Simulation summary

At the LDA level, Hf2ZrTi2N5 [Imm2] (-1.6% biaxial strain in the (100) plane) shows a volume of 10.3 Å³/atom.
According to PBEsol, cubic hafnia [Fm-3m, No. 225] (pressure: 3 GPa) has a volume of 10.6 Å³/atom. In the lab, HfO2 (Fm-3m) at ambient pressure shows a volume of 11.15 Å³/atom (diffraction).
At the PET-OMAD-S (machine-learned potential) level, wurtzite SiGe [P6$_{3}$mc, No. 186] (-4.5% uniaxial deformation along [11-20]) shows a volume of 20.6 Å³/atom.
According to PET-OMat-S (machine-learned potential), W2MoSi6 [C222] has a volume of 13.6 Å³/atom.